LaSbO3 (space group R3m) by AM05 (remark: doubtful) -> hole effective mass m_h* harmonically averaged over directions 1.436 m_0
kotulskite (PdTe) (space group P63/mmc), -0.75% uniaxial strain along [0001] by HSE06 hybrid DFT -> lowest zone-centre optic mode frequency (negative when imaginary) 75.61 cm^-1
Ca3PbF8 (space group Pm-3m) by r2SCAN meta-GGA -> volume per atom 14.4 Å3/atom
MgSc2ZrO6 (space group R3) by MGGAC -> computed minimum direct band gap 5.230 eV
La2NiO2 (space group I4/mmm) by r2SCAN+rVV10 (remark: doubtful: the cell's symmetry or starting geometry may have kept it from a lower structure) -> density of states within about 0.2 eV of the Fermi energy 0.338 states/eV per atom, electron spin polarization in an energy window around E_F -6.05 %, largest local magnetic moment (spin contribution) 0.876 Bohr magnetons
mercury(II) molybdate (HgMoO4) (space group C2/c), biaxial ε_∥ = -2.4%, (100) plane by MACE-MPA-0 (machine-learned potential) -> volume per atom 14.5 Å3/atom [experimental value: unstrained HgMoO4 (C2/c): volume 13.58 Å³/atom (diffraction)]
t-hafnium oxide, biaxial ε_∥ = +3%, (110) plane by GGA-PBEsol (remark: without LO-TO splitting) -> highest optical phonon frequency at Γ 649 cm^-1 [experimental value: unstrained HfO2 (P21/c): highest zone-centre phonon 773 cm⁻¹ (Raman scattering)]
PdBr4 (space group I41md) by r2SCAN+SOC -> volume per atom 27.3 Å3/atom
Zr3PtS4Se2Te2 (space group P1) by rVV10 (remark: doubtful: the gap is so narrow that the bands may be inverted) -> effective mass of electrons 0.49 m_0
PbCdSn2Te3Se (space group Pmmm) by GGA-PBEsol -> compression modulus 50 GPa
LuInNb2O8 (space group Cm) by r2SCAN meta-GGA -> hole effective mass m_h* harmonically averaged over directions 3.297 m_0
Ca4Al3GaAs4O4 (space group P1) by GGA-PBEsol -> volume per atom 19.1 Å3/atom